{"formula": "rhombohedral ordered W0.625Mo0.375", "sg": "R32, rhombohedral", "xc": "PET-OMat-S (machine-learned potential)", "K_0 [GPa]": 261}
{"formula": "cubic Ga2Zn", "sg": "Fm-3m, cubic", "xc": "PBEsol", "density of states N(E) averaged over approximately E_F ± 0.2 eV [states/eV per atom]": 0.333, "free-carrier plasma energy averaged over all directions [eV]": 9.343, "⟨ρλ⟩ (orientational average) [10⁻¹⁶ Ω m²]": 7.707}
{"formula": "cubic WIn3", "sg": "Fm-3m, cubic", "xc": "PW91", "remark": "doubtful: the cell and its end members may not have kept one structure", "ΔE_mix vs. Im-3m W and Im-3m In [meV per atom]": 894.3}
{"formula": "antiperovskite Ca3NSb", "xc": "PBEsol", "cell volume per atom [Å^3/atom]": 22.1, "lab value": "volume = 22.87 Å³/atom (diffraction)"}
{"formula": "AgAl3", "sg": "R-3m", "xc": "PBEsol", "K_0 [GPa]": 93}
{"formula": "calcite CaCO3", "xc": "HSE06@PBE", "computed lowest direct band-gap energy E_dir [eV]": 7.381}
{"formula": "hcp Li", "sg": "P63/mmc", "case": "+3% uniaxial strain along [0001], other dimensions held", "xc": "r²SCAN", "resistivity ρ at 300 K [micro-ohm cm]": 8.7, "lab value": "unstrained Li (Im-3m): resistivity = 9.26 μΩ cm (given as conductivity)"}
{"formula": "antifluorite Li2Se", "xc": "GW (G₀W₀@LDA)", "computed lowest direct band-gap energy E_dir [eV]": 4.896}